First-principles data

In the lab, unstrained Cr (Im-3m) shows a volume of 11.99 Å³/atom (diffraction). At the DFT-r2SCAN level, Cr (Im-3m) (+1% biaxial strain in the (001) plane) shows a mean atomic volume of 11 Å³ per atom.
At the optPBE-vdW level, VW3Se8 (Pmm2) shows a DOS within ~0.4 eV of EF of 0.355 states/eV per atom.